crystal; space group; system; functional; remark; result; observed
Bi1 O6 Sc2 Ti1; R32, no. 155; at 6 GPa; AM05+U; -; largest single-site spin moment (m_max) 0.440 μB; -
wurtzite AlAs; P63mc; -; PBE+D3(BJ); -; K0 72 GPa; AlAs (zincblende, F-43m): bulk modulus 77 GPa
Li2 N2 Th1; P-3, no. 147; at 6 GPa; GGA-PBEsol; -; volume 12.2 Å³/atom; Li2 N2 Th1 (P-3) at ambient pressure: volume 13.11 Å³/atom (diffraction)
rhombohedral AgBiSe2; -; -1.2% biaxial strain in the (11-20) plane; SevenNet-0 (machine-learned potential); -; volume 25.1 Å³/atom; unstrained AgBiSe2 (R-3m): volume 24.77 Å³/atom (diffraction)
O5 Sn1 W1; Pm, no. 6; -; GGA-PBE; doubtful: it includes the strain energy of another functional's geometry; E_form -1.78 eV per atom; -
Hf5Al2C3; R-3m; -; optB88-vdW; -; DOS within ~0.2 eV of EF 0.256 states/eV per atom; -
Cr1 O4 Y1; I4_1/a, no. 88; +1% biaxial strain in the (001) plane; PET-OMat-S (machine-learned potential); -; "total energy per atom referenced to zero strain 2.019 meV/atom; mean in-plane normal stress in the tension-positive convention 2.566 GPa"; -
Al1 B3 N4; R3m, no. 160; -; HSE06+D3(BJ); -; calculated direct band gap 5.414 eV; -
Fe5Co3; Cmmm; -0.75% biaxial strain in the (001) plane; SevenNet-0 (machine-learned potential); doubtful: it relaxed to a cell whose proportions differ from the given one's by over 8%; "total energy per atom referenced to zero strain 0.788 meV/atom; mean in-plane normal stress in the tension-positive convention -1.473 GPa"; -
Ge1 Mg1 P4 Si2; I-4, no. 82; -; LDA; -; calculated Eg 0.00 eV; -
B2 Rh6 Sn5; P-62m, no. 189; +1.6% uniaxial strain along [11-20]; rSCAN; -; DOS within ~0.4 eV of EF 0.284 states/eV per atom; -
Mn2 Ni1 Pd1 Sb2; R3m, no. 160; -; RPBE; -; magnetization M 1.33 Bohr magnetons per atom; -
Mo2 Ti1; Fmmm, no. 69; +1.5% biaxial strain in the (010) plane; GGA-PBE; -; "DOS within ~0.2 eV of EF 1.069 states/eV per atom; mean carrier speed at the Fermi energy 4.495 10⁵ m/s; total energy per atom referenced to zero strain 6.872 meV/atom; mean in-plane normal stress in the tension-positive convention 4.378 GPa"; -
Al2 Ga1 In1 N4; Cm, no. 8; -1.6% biaxial strain in the (001) plane; GGA-PBE; -; "lattice parameter a 11.76 Å; b lattice parameter 3.200 Å; length of lattice vector c 5.686 Å; mass per unit volume 5.126 g cm⁻³; mean nearest-neighbour (NN) spacing 1.931 Å; shortest Al–neighbor distance in the first coordination shell 1.868 Å"; -
Al1 Cs2 H6 Na1; Fm-3m, no. 225; -; revPBE; -; volume 17.1 Å³/atom; -
Co3 Fe2 Ni3; R-3m, no. 166; -; SevenNet-0 (machine-learned potential); -; E_form -0.01 eV per atom; -
MgMn5S3Se3; P3m1; on the lattice of MgCd5S3Se3; revPBE; -; magnetization M 2.08 Bohr magnetons per atom; -
C1 Hg1 Ru3; Pm-3m, no. 221; -1% uniaxial strain along [110]; GGA-PBEsol; -; DOS within ~0.2 eV of EF 1.330 states/eV per atom; -
NiSi2; Fm-3m; -; CHGNet 0.3.0 (machine-learned potential); -; volume 13.1 Å³/atom; volume 13.17 Å³/atom (diffraction)
ScVSe2Te2; P-6m2; -; WC; -; "DOS within ~0.2 eV of EF 0.630 states/eV per atom; spin polarization ratio near the Fermi energy 0.99 %; largest single-site spin moment (m_max) 1.007 μB"; -
N4 Ta1 Zr3; R-3m, no. 166; -; r2SCAN+rVV10; -; volume 11.6 Å³/atom; -
Au2 O4 Sn1 Sr1; P-3m1, no. 164; +2.4% biaxial strain in the (10-10) plane; LDA; -; volume 16.7 Å³/atom; -
Br3 Cl3 Os1 Tl2; Fmm2, no. 42; -; HSE; -; magnetization M 0.22 Bohr magnetons per atom; -
Fe1 Mn1 S1 Se1; R3m, no. 160; -; GGA-PBE; -; "DOS within ~0.2 eV of EF 0.459 states/eV per atom; mean carrier speed at the Fermi energy 3.165 10⁵ m/s; spin polarization ratio near the Fermi energy 54.14 %; largest single-site spin moment (m_max) 3.496 μB"; -
Ba1 Ni1 O6 Sr1 W1; F-43m, no. 216; -1.6% uniaxial strain along [001]; PBEsol+U; -; calculated Eg 2.57 eV; -
O6 Pb1 Sr1 Ti2; P4mm, no. 99; P4mm order with 67% unlike pairs; GGA-PBEsol; -; calculated Eg 1.53 eV; Pb0.5Sr0.5TiO3 (alloy): optical gap 3.55 eV (film)
Hg1 Pb1 Se2; P3m1, no. 156; -; GGA-PBEsol; -; volume 33.4 Å³/atom; -
O2 Sn1; I-42d, no. 122; -; GGA-PBEsol; -; "mass per unit volume 3.796 g cm⁻³; mean nearest-neighbour (NN) spacing 1.955 Å; lattice parameter a 5.791 Å; length of lattice vector c 7.863 Å; average distance from the O site to its 2 nearest neighbors 1.955 Å"; O2 Sn1 (P42/mnm): density 6.95 g/cm³ (298 K)
Pb2TiSnO6; P4/mmm; -; rSCAN; doubtful: it includes the strain energy of another functional's geometry; E_form -2.11 eV per atom; -
lisitsynite (KBSi2O6); -; -1.5% uniaxial strain along [001]; PET-OMat-S+D3(BJ) (machine-learned potential); -; volume 12.2 Å³/atom; unstrained KBSi2O6 (P212121): volume 12.23 Å³/atom (diffraction)
Co9 Hf1 Ti1 V1; R3m, no. 160; -; GGA-PBE; -; largest single-site spin moment (m_max) 1.150 μB; -
C1 N1 Zr2; R-3m, no. 166; on the lattice of Zr2NO; GGA-PBEsol; -; "mean nearest-neighbour (NN) spacing 2.276 Å; average distance from the C site to its 6 nearest neighbors 2.274 Å"; -